Simulation summary

crystal, space group, case, method, result, measured
Sc2InGaN4, "Cmmm, orthorhombic", -, HSE06, calculated Eg^dir 1.700 eV, -
AlN, -, +2.4% [1-100] uniaxial strain, MEAM (force field), volume 10.5 Å3/atom, unstrained AlN (P63mc): volume = 10.43 Å³/atom (diffraction)
B2 MgAg, -, -, PBE+SOC, DOS near EF (about ±0.2 eV) 0.277 states/eV per atom; average Fermi velocity 12.67 10⁵ m/s, -
Be, "P63/mmc, hexagonal", -2.4% [0001] uniaxial strain, LDA, "DOS near EF (about ±0.2 eV) 0.065 states/eV per atom; unscreened plasma energy averaged over polarisation directions 5.995 eV; in-plane Drude plasma frequency 6.399 eV; bare c-axis plasma frequency ωp,c 5.090 eV; product of resistivity and electron mean free path, averaged over directions 17.24 10⁻¹⁶ Ω m²; resistivity–mean free path product in the basal plane 15.54 10⁻¹⁶ Ω m²", -
La2O2Te, "I4/mmm, tetragonal", +3% isotropic strain within the (001) plane, HSE06@PBE, calculated Eg^dir 3.296 eV, -
B2SbP, "P-4m2, tetragonal", -, GGA-PBEsol, "average κL at 300 K 185.8 W/(m·K); κL (⊥ c, 300 K) 212.4 W/(m·K); lattice thermal conductivity κL along c at 300 K 132.4 W/(m·K); isotopically pure lattice thermal conductivity κ_pure at 300 K, averaged over x, y and z 240.9 W/(m·K)", -
ordered AlSe0.5S0.5, "R3m, rhombohedral", constrained to the Ga2SeS lattice, PBEsol+D3(BJ), calculated Eg^dir 1.994 eV, -
B19 MoIr, Pmma, -, GGA-PBE, DOS near EF (about ±0.2 eV) 0.698 states/eV per atom; average Fermi velocity 5.563 10⁵ m/s, -
InP, -, -2.4% [111] uniaxial strain, HSE03, calculated energy gap 1.21 eV, "unstrained InP (zincblende, F-43m): band gap = 1.41 eV (0 K)"
rhombohedral LaAlO3, -, -, mBJ, reciprocal of the direction-averaged inverse hole effective mass 1.832 m0, -
YScAlN3, "P3m1, trigonal", -, PBEsol on HSE06 bands + SOC, "orientation-averaged electron mobility at 300 K 496.6 cm²/Vs; electron mobility in the ab plane at 300 K 498.7 cm²/Vs; μe along c at 300 K 492.3 cm²/Vs; hole mobility at 300 K averaged over x, y and z 308.2 cm²/Vs; basal-plane hole mobility at 300 K 207.5 cm²/Vs; hole drift mobility μp (∥ c, T = 300 K) 509.5 cm²/Vs", -
Pd, Fm-3m, at 2 GPa, GGA-PBEsol, "DOS near EF (about ±0.2 eV) 2.114 states/eV per atom; average Fermi velocity 3.003 10⁵ m/s; unscreened plasma energy averaged over polarisation directions 7.535 eV; product of resistivity and electron mean free path, averaged over directions 4.044 10⁻¹⁶ Ω m²", Pd (Fm-3m) at ambient pressure: plasma energy = 5.5 eV
MgGeO2, "R-3m, rhombohedral", -, HSE06@PBE, calculated Eg^dir 2.541 eV, -
HfZrNi2Sn2, P-4m2, -, LDA, volume 18.0 Å3/atom, -
Mg2ZnO3, "I4/mmm, tetragonal", +2.25% isotropic strain within the (001) plane, MS2, reciprocal of the direction-averaged inverse hole effective mass 0.883 m0, -
fluorite-type CoSi2, -, +0.75% [001] uniaxial strain, PBE+rVV10L, frequency of the lowest Γ-point optical mode (negative values denote imaginary frequencies) 321.9 1/cm, -